Computed values

- B2 RuZr [#221]: PBEsol formation energy -0.64 eV/atom; vs expt.: formation enthalpy = -137 kJ/mol (calorimetry)
- GaInO$_{3}$ [#161]: r²SCAN+rVV10 (remark: doubtful: it includes the strain energy of another functional's geometry) formation energy -2.02 eV/atom
- MoSi$_{8}$TaW$_{2}$ [#10]: PET-MAD-S 1.6 (machine-learned potential) formation energy -0.36 eV/atom
- BaCa$_{2}$Sb$_{2}$ [#36]: PBE formation energy -1.05 eV/atom
- CdHg5Te6 [Pm]: revTPSS (remark: doubtful: it includes the strain energy of another functional's geometry) formation energy -0.14 eV/atom
- Mo$_{4}$S$_{3}$Se$_{5}$ [#8]: LDA (remark: doubtful: it includes the strain energy of another functional's geometry) formation energy -0.86 eV/atom
- HgSb$_{2}$Si [#160]: optB88-vdW (remark: doubtful: it includes the strain energy of another functional's geometry) formation energy 0.30 eV/atom
- Cd$_{5}$S$_{4}$Se [#139]: PBEsol (remark: doubtful: it includes the strain energy of another functional's geometry) formation energy -0.52 eV/atom
- InBPAs [R3m]: revPBE+D3 formation energy 0.24 eV/atom
- Al$_{2}$SeTe [#160]: r²SCAN+rVV10 (remark: doubtful: it includes the strain energy of another functional's geometry) formation energy -0.59 eV/atom
- Ag$_{5}$InSbSn [#25]: PBEsol formation energy 0.03 eV/atom
- TiWPS [P-6m2]: LAK (remark: doubtful: it includes the strain energy of another functional's geometry) formation energy -0.48 eV/atom